Formula  Space group  System  Method  Remark  Result  expt.
Cd4Zn2S3Te3  Cm  -0.5% biaxial strain in the (001) plane  HSE06 hybrid DFT  -  calculated min. direct gap 1.006 eV; ΔE vs. the undeformed cell 0.559 meV per atom; average in-plane stress (tensile positive) -0.483 GPa  -
Mg<sub>2</sub>LaNbO<sub>6</sub>  C2/m  -  DFT (PBEsol)  -  calculated min. direct gap 3.114 eV  -
AgNa<sub>2</sub>VSe<sub>4</sub>  I-42m  on the lattice of KNa2VSe4  N12-SX  -  calculated min. direct gap 1.234 eV  -
CsPbSiO<sub>3</sub>F  P-6m2  -  M05-2X  -  calculated min. direct gap 7.867 eV  -
C<sub>26</sub>H<sub>26</sub>S<sub>2</sub>  P-1  at 2 GPa  DD-r2SCANH  -  calculated min. direct gap 3.749 eV  -
ordered GeS<sub>0.25</sub>Te<sub>0.75</sub>  R3m  +1% biaxial strain in the (0001) plane  DFT (PBEsol)  doubtful: the gap is so narrow that the bands may be crossed or inverted  calculated min. direct gap 0.159 eV  -
ordered Na<sub>0.8</sub>Li<sub>0.2</sub>I  R-3m  +2% biaxial strain in the (11-20) plane, other dimensions held  DFT (PBEsol)  -  calculated min. direct gap 3.504 eV  -
BaBiSe2F  P4/nmm  +1.5% uniaxial strain along [110]  AM05  -  calculated min. direct gap 0.670 eV  -
normal spinel Mg<sub>2</sub>SnO<sub>4</sub>  -  -  SCAN0  -  calculated min. direct gap 4.816 eV  -
SbNO<sub>2</sub>F<sub>6</sub>  Cmmm  at 2 GPa  rev-vdW-DF2  -  calculated min. direct gap 3.518 eV  -
PbGeAs2  I-42d  -  HSE06 hybrid DFT  -  calculated min. direct gap 0.271 eV  -
Sr<sub>2</sub>NI  R-3m  -  HSE06 hybrid DFT  -  calculated min. direct gap 2.910 eV; G<sub>Hill</sub> 27.00 GPa; modulus of elasticity (Hill average) 67.48 GPa; elastic tensor component C<sub>11</sub> 87.41 GPa; elastic tensor component C<sub>12</sub> 30.34 GPa; elastic tensor component C<sub>13</sub> 21.57 GPa  -
tetradymite-type Bi2SeTe2  R-3m  -  OFR2  -  calculated min. direct gap 0.418 eV  band gap = 0.28 eV (kawazulite, rhombohedral tetradymite-type, 295 K, infrared transmission)
α-quartz GeO<sub>2</sub>  P3<sub>1</sub>21  -2% uniaxial strain along [0001]  DD-r2SCANH  -  calculated min. direct gap 7.567 eV  unstrained GeO2 (hexagonal, quartz type, P3121): band gap = 6.6 eV
2H-AgAlO<sub>2</sub>  -  -1.2% biaxial strain in the (11-20) plane  HSE06 hybrid DFT  -  calculated min. direct gap 4.167 eV; median optical transition energy 7.006 eV; ΔE vs. the undeformed cell 4.796 meV per atom; average in-plane stress (tensile positive) -5.553 GPa  -
ordered AuAlSe<sub>0.5</sub>S<sub>1.5</sub>  C2  -  HSE06 hybrid DFT  -  calculated min. direct gap 2.615 eV; hole effective mass (harmonic mean over directions) 0.790 m_0  -
FrLiHgS<sub>2</sub>  I-4m2  on the lattice of FrLiHgSe2  r2SCAN0  -  calculated min. direct gap 2.681 eV; median optical transition energy 7.437 eV  -
MgIn<sub>2</sub>SiTeSe<sub>3</sub>  Cm  -  AK13  -  calculated min. direct gap 0.554 eV  -
Y<sub>2</sub>Sc<sub>3</sub>Ga<sub>2</sub>N<sub>7</sub>  I4mm  -  HSE06 hybrid DFT  -  calculated min. direct gap 1.055 eV  -
NaPbCoH<sub>6</sub>  F-43m  -  B3PW91  -  calculated min. direct gap 3.304 eV  -
ordered Sr<sub>0.5</sub>Ca<sub>0.5</sub>ZrO<sub>3</sub>  P4/mmm  -  TPSS  -  calculated min. direct gap 3.804 eV  -
FePSe  P2<sub>1</sub>/c  +1.5% uniaxial strain along [001], other dimensions held  r2SCAN meta-GGA  -  calculated min. direct gap 0.628 eV  -
Xe  Im-3m  at 1 GPa  QSGW  -  calculated min. direct gap 9.938 eV; median optical transition energy 13.54 eV  Xe (Fm-3m) at ambient pressure: band gap = 9.3 eV (6 K, Wannier fit to the exciton series in reflectivity)
K<sub>2</sub>PdHg<sub>2</sub>Cl<sub>8</sub>  C2/m  -  r2SCAN+rVV10  -  calculated min. direct gap 1.896 eV  -
Cd1 Cs1 Ga1 P2  C2/m, monoclinic  -  HSE06 hybrid DFT  -  calculated min. direct gap 1.147 eV  -
PbTiAs<sub>2</sub>O<sub>8</sub>  C2/m  -  DFT (PBEsol)  -  calculated min. direct gap 2.352 eV  -
Cs<sub>2</sub>PdO<sub>2</sub>  Immm  -  DD-r2SCANH  -  calculated min. direct gap 2.959 eV  -
monoclinic AgCNS  -  -1% biaxial strain in the (100) plane  r2SCAN meta-GGA  -  calculated min. direct gap 2.950 eV  -
C2H4FNS  P-1  -  PBE0  -  calculated min. direct gap 4.908 eV  -
C19H15NO6S4  P-1  at 0.5 GPa  HSE06+D3(BJ)  doubtful: the cell isn't fully relaxed  calculated min. direct gap 1.689 eV  -
CF4  C2/c  -  B3LYP  -  calculated min. direct gap 12.10 eV  -
ordered ZnSi<sub>0.75</sub>Ge<sub>0.25</sub>O<sub>3</sub>  P-1  at 7.5 GPa  HSE06 hybrid DFT  -  calculated min. direct gap 5.652 eV  -